Computed values

Within PBE+D3(BJ), beryllium dichloride (P-3m1) (uniaxially strained by +1.6% along [1-100]) is found to have an atomic volume of 17.5 Å3/atom. In the lab, unstrained BeCl2 (Ibam) shows a volume of 22.58 Å³/atom (diffraction). Within r2SCAN, rhombohedral KNbO3 (R3m) is found to have a bulk modulus K of 125 GPa. Experiment gives KNbO3 (perovskite, Amm2) a bulk modulus of 138 GPa. Within PET-OMat-S (machine-learned potential), SrLi2Ga (R-3m) (remark: without LO-TO splitting) is found to have an ω_max(Γ) of 342 1/cm. ScYAl2O6 (R3) was studied in MACE-MPA-0 (machine-learned potential), where its lowest zone-center optical phonon frequency (negative if imaginary) equals 146.1 1/cm. Within PBE, NiZnSb (F-43m) (at the lattice parameters of NiMnSb) is found to have a DOS within ~0.2 eV of E_F of 0.358 states/eV per atom, a Fermi velocity averaged over the Fermi surface of 8.801 10⁵ m/s and a largest single-site spin moment (m_max) of 0.000 μ_B. Ti2TaNbN4 (P2/m) (at 8 GPa) was studied in vdW-DF-cx, where its atomic volume equals 9.8 Å3/atom. MoNbCN (R3m) was studied in SevenNet-l3i5 (machine-learned potential), where its lowest zone-center optical phonon frequency (negative if imaginary) equals -119.0 1/cm. Within PBEsol, Nb7Co6 mu phase ((0001) plane strained biaxially by +2%, remaining dimensions unchanged) is found to have a DOS within ~0.4 eV of E_F of 1.101 states/eV per atom, a strain energy per atom of 17.08 meV per atom and an average in-plane stress (σ_xx + σ_yy)/2 (tensile > 0) of 9.584 GPa. In2AlP2As (Imm2) was studied in PBEsol, where its atomic volume equals 24.4 Å3/atom. Pt2Si (P-62m) (at 5 GPa) was studied in PET-MAD-S 1.6 (machine-learned potential), where its atomic volume equals 14.3 Å3/atom. In experiments on Pt2Si (I4/mmm) at ambient pressure, the volume is 15.49 Å³/atom (diffraction). Ta5Pt3Si8 (Pm) was studied in r2SCAN, where its atomic volume equals 15.1 Å3/atom. Ge2SnN4 (Cc) was studied in PBEsol (remark: doubtful), where its orientationally averaged effective hole mass (harmonic average) equals 1.472 m0. SrCaSn (Pnma) was studied in PBE, where its theoretical band gap equals 0.32 eV. Within PBEsol, ScRh3Co3P4 (Pm) is found to have a minimum distance from Co to its nearest neighbors of 2.167 Å and a largest Co–ligand distance in the first coordination shell of 2.815 Å. Within PBE, Nb2O5 (Pbam) (-0.75% biaxial strain in the (001) plane) is found to have a strain energy per atom of 0.543 meV per atom and an average in-plane stress (σ_xx + σ_yy)/2 (tensile > 0) of -0.576 GPa. bismuth arsenide (P63mc) was studied in revPBE, where its theoretical band gap equals 0.19 eV. MnCoPd3Ni3 (P-4m2) was studied in PET-OMat-S (machine-learned potential), where its bulk modulus K equals 155 GPa. anti-NiAs-type niobium(III) nitride (initial space group P63/mmc, form 2) was studied in LDA (remark: doubtful: it includes the strain energy of another functional's geometry), where its total energy with respect to the P63/mmc structure (form 1) equals -174.1 meV per atom. La7Pt3 (P63mc) was studied in r2SCAN, where its enthalpy of formation equals -0.85 eV/atom. Within PBEsol, ScGa3N4 (Pm-3m) is found to have a cell parameter a of 4.308 Å, a D_calc of 6.442 g/cm³, an average nearest-neighbour interatomic distance of 2.154 Å, a minimum distance from Sc to its nearest neighbors of 2.154 Å and a largest Sc–ligand distance in the first coordination shell of 2.154 Å. Within PBE, Sc2MnBiO6 (R3) is found to have an enthalpy of formation of -2.38 eV/atom. Within r2SCAN, Cs2BiPb3 (R-3m) is found to have an enthalpy of formation of -0.30 eV/atom. ordered Sc0.5In0.5N (P-3m1) was studied in PBEsol, where its atomic volume equals 11.9 Å3/atom. Y2PdInSn4 (P4/mmm) was studied in LAK, where its theoretical band gap equals 0.00 eV.